Simulation summary

We ran DFT-PBEsol on Fe2 Ni1 Pt1(110) surface (Pmmm) (d_slab = 6.3 Å) and found that its DOS near E_F (about ±0.2 eV) is 0.855 states/eV per atom, its spin polarisation near the Fermi level is -68.18 % and its max. atomic spin moment m_s is 2.884 Bohr magnetons.
When a (010) slab of zirconium diphosphide (ZrP2) (Pnma) (d_slab = 7.0 Å) is calculated with DFT (LDA), the DOS near E_F (about ±0.2 eV) is 0.305 states/eV per atom.
When the (11-20) surface of HfTiTaN3 (P3m1) (6.1 Å film) is calculated with DFT-PBE, the DOS near E_F (about ±0.2 eV) is 0.530 states/eV per atom.
We ran LDA (VWN) on Ag1 Ti2 (I4/mmm) and found that its DOS near E_F (about ±0.2 eV) is 0.738 states/eV per atom and its average v_F is 3.303 10⁵ m/s.
When B11 ZrAg(100) surface (P4/nmm) (d_slab = 3.4 Å) is calculated with DFT (LDA), the DOS near E_F (about ±0.2 eV) is 1.164 states/eV per atom.
We ran DFT-PBEsol on the (100) surface of Ti5NbN6 (C2/m) (13.5 Å film) and found that its DOS near E_F (about ±0.2 eV) is 0.395 states/eV per atom.
We ran DFT (LDA) on B31 manganese phosphide and found that its DOS near E_F (about ±0.2 eV) is 0.630 states/eV per atom, its spin polarisation near the Fermi level is -31.51 % and its max. atomic spin moment m_s is 1.307 Bohr magnetons. As measured, it has an ordered moment of 1.29 μB (for Mn, roughly, in the ferromagnetic phase).
We ran DFT-r2SCAN on Ag2 In3(0001) surface (P-3m1) (d_slab = 5.8 Å) (remark: doubtful) and found that its DOS near E_F (about ±0.2 eV) is 0.238 states/eV per atom.
We ran r2SCAN+rVV10 on Al2 Ba3 Si2 (Immm) and found that its DOS near E_F (about ±0.2 eV) is 0.443 states/eV per atom.
When a (101) film of CoSn2 (about 8 Å thick) is calculated with DFT-PBEsol, the DOS near E_F (about ±0.2 eV) is 0.693 states/eV per atom.
When As1 Nb2 P1(010) surface (Imm2) (d_slab = 5.1 Å) is calculated with DFT-PBE, the DOS near E_F (about ±0.2 eV) is 0.965 states/eV per atom.
We ran DFT-PBE on a (0001)-oriented slab of Mn3 Sn1 (~8 Å thick, outermost Mn replaced by Fe) and found that its DOS near E_F (about ±0.2 eV) is 0.923 states/eV per atom, its spin polarisation near the Fermi level is 8.16 % and its max. atomic spin moment m_s is 2.091 Bohr magnetons.
When the (100) surface of Co2ZrSi2 (I4/mmm) (7.4 Å film) is calculated with DFT (LDA), the DOS near E_F (about ±0.2 eV) is 1.008 states/eV per atom.
We ran DFT (LDA) on Ni1 Pd1 Si2 (Pmc2_1) and found that its DOS near E_F (about ±0.2 eV) is 0.260 states/eV per atom.
When RuNiGe2 (P21) is calculated with AM05 (remark: doubtful), the DOS near E_F (about ±0.2 eV) is 0.206 states/eV per atom.
When a (100) slab of dicopper antimonide (Cu2Sb) (P4/nmm) (d_slab = 10.1 Å) is calculated with DFT-PBEsol, the DOS near E_F (about ±0.2 eV) is 0.306 states/eV per atom.
When CsCl-type LuAu is calculated with WC, the DOS near E_F (about ±0.2 eV) is 0.491 states/eV per atom and the average v_F is 7.061 10⁵ m/s.
When Ag3 In1(11-20) surface (P-6m2) (d_slab = 4.6 Å) is calculated with r2SCAN+SOC (remark: doubtful), the DOS near E_F (about ±0.2 eV) is 0.435 states/eV per atom.
We ran DFT-PBE on the (11-20) surface of Ag2CuIn (P3m1) (8.9 Å film) (remark: doubtful) and found that its DOS near E_F (about ±0.2 eV) is 0.406 states/eV per atom.
We ran DFT-PBE on Cs1 Mn2 P2 (I4/mmm) and found that its DOS near E_F (about ±0.2 eV) is 0.649 states/eV per atom, its spin polarisation near the Fermi level is -67.16 % and its max. atomic spin moment m_s is 1.845 Bohr magnetons. Experimentally, it has an ordered moment of 2.94 μB (for Mn, at 3.5 K, by neutron diffraction, on a powder).
When a freestanding sheet of S4 Sb1 V1 (P2/m) (number of layers: 2) is calculated with LDA (VWN) (remark: doubtful), the DOS near E_F (about ±0.2 eV) is 0.328 states/eV per atom.
When WC-type niobium nitride(11-20) surface (P-6m2) (d_slab = 11.7 Å) is calculated with r2SCAN+rVV10, the DOS near E_F (about ±0.2 eV) is 0.392 states/eV per atom.
We ran DFT (LDA) on N3 Nb1 Ti2 (I4/mmm) and found that its DOS near E_F (about ±0.2 eV) is 0.421 states/eV per atom.
When N2 Ta1 V1(100) surface (Imm2) (d_slab = 5.8 Å) is calculated with DFT-PBEsol, the DOS near E_F (about ±0.2 eV) is 0.748 states/eV per atom.
We ran DFT (LDA) on a sheet of CuSnO2 (P4mm) (2 layers) (remark: doubtful) and found that its DOS near E_F (about ±0.2 eV) is 0.275 states/eV per atom.
We ran optB88-vdW on a (001) film of Ag2CuAl2 (about 9 Å thick ({110} on the underlying tetragonal axes), with Pt for the outermost Ag) and found that its DOS near E_F (about ±0.2 eV) is 0.425 states/eV per atom.
We ran DFT-r2SCAN on FeB-type hafnium monosilicide(001) surface (Pnma) (d_slab = 10.4 Å) and found that its DOS near E_F (about ±0.2 eV) is 0.569 states/eV per atom.
We ran DFT-PBE on CoPtNi (Imm2) and found that its DOS near E_F (about ±0.2 eV) is 0.939 states/eV per atom, its average v_F is 3.241 10⁵ m/s, its spin polarisation near the Fermi level is -61.08 % and its max. atomic spin moment m_s is 1.830 Bohr magnetons.
We ran DFT-PBEsol on Co1 Ir2 (Immm) and found that its DOS near E_F (about ±0.2 eV) is 1.132 states/eV per atom, its average v_F is 4.027 10⁵ m/s, its spin polarisation near the Fermi level is -4.33 % and its max. atomic spin moment m_s is 0.714 Bohr magnetons.
When the (10-10) surface of MnFeTe2 (P-3m1) (10.8 Å film) is calculated with DFT-PBE (remark: doubtful), the DOS near E_F (about ±0.2 eV) is 0.699 states/eV per atom and the spin polarisation near the Fermi level is -7.34 %.
When NiAs-type SnCu (P63/mmc) is calculated with DFT-r2SCAN, the DOS near E_F (about ±0.2 eV) is 0.300 states/eV per atom and the average v_F is 12.04 10⁵ m/s.
We ran DFT-PBEsol on orthorhombic dimolybdenum carbide(001) surface (d_slab = 10.4 Å) and found that its DOS near E_F (about ±0.2 eV) is 0.734 states/eV per atom.